CsKCd2Sb2 (P-3m1), (11-20) surface, 7.2 Å film / HSE06 hybrid DFT / computed smallest direct gap: 1.060 eV
MoTlOI4 (C2, monoclinic), 2D form, 1L / DFT-LDA (remark: not the ground state) / largest spin moment on one atom: 0.630 μB
(11-20) Ti2VC surface (P63/mmc, hexagonal), t_film = 5.9 Å / r2SCAN meta-GGA / mean distance to the nearest neighbour: 2.083 Å / distance between the film's outermost nuclei: 4.508 Å / shortest distance between two atoms: 1.982 Å
Zn3Ga2Se6 (R3, rhombohedral), neutral missing Zn atom, 44-atom supercell, referenced to the pure elements / HSE06 hybrid DFT (remark: doubtful: it includes the strain energy of another functional's geometry) / formation energy: 3.0 eV
SnPtTeS3 (P1) / rev-vdW-DF2 / density: 6.461 g/cm³ / mean distance to the nearest neighbour: 2.483 Å / mean distance from Te to its 3 nearest neighbours: 2.728 Å / mean distance from S to its 3 nearest neighbours: 2.540 Å
Ba4Bi2O (I4mm) / HISS / computed band gap: 1.3 eV
L12 Pt3Pb (Pm-3m) / HSE06 hybrid DFT / bulk modulus: 197 GPa
BaLaAu2Zn2 (P-3m1) / HSE06 hybrid DFT / density of states within about 0.4 eV of the Fermi level: 0.613 states/eV per atom
Zr2AgAl (I4/mmm, tetragonal) / vdW-DF2 / density of states within about 0.2 eV of the Fermi level: 0.892 states/eV per atom / mean Fermi velocity: 3.885 10⁵ m/s
CrFeCo2 (P4/mmm, tetragonal), neutral missing Cr atom, 32-atom supercell / OFR2 (remark: doubtful) / density of states within about 0.4 eV of the Fermi level: 0.888 states/eV per atom / spin polarisation near the Fermi level: -75.35 % / net spin moment of the cell: 19.95 μB / largest spin moment on one atom: 3.011 μB
ordered SiSbTe1.5S1.5 (P1, triclinic) / rev-vdW-DF2 / mean distance from S to its nearest neighbour: 2.168 Å
Hf4C3N (P4/mmm), (110) surface, 4.6 Å film / HSE06 hybrid DFT / density of states within about 0.2 eV of the Fermi level: 0.192 states/eV per atom
Zr2V3W (R-3m, rhombohedral) / rVV10 / density of states within about 0.4 eV of the Fermi level: 1.404 states/eV per atom
GeS (germanium(II) sulfide) (P63mc, hexagonal) / HISS / computed smallest direct gap: 1.508 eV; vs lab value: GeS (Pnma): smallest direct gap = 1.59 eV (single crystal, 295 K, photoreflectance)
TiPt4Pd3Si8 (Pm, monoclinic), Pt-site Co (site 3 of 4), substituted fraction x = 1/8 / PET-OMat-S (machine-learned potential) / substitution energy: 0.5 eV
Sc4Pd2NiZn (R-3m, rhombohedral), neutral Sc antisite on the Zn site, 32-atom supercell, referenced to the pure elements / MACE-MPA-0 (machine-learned potential) / formation energy: 1.4 eV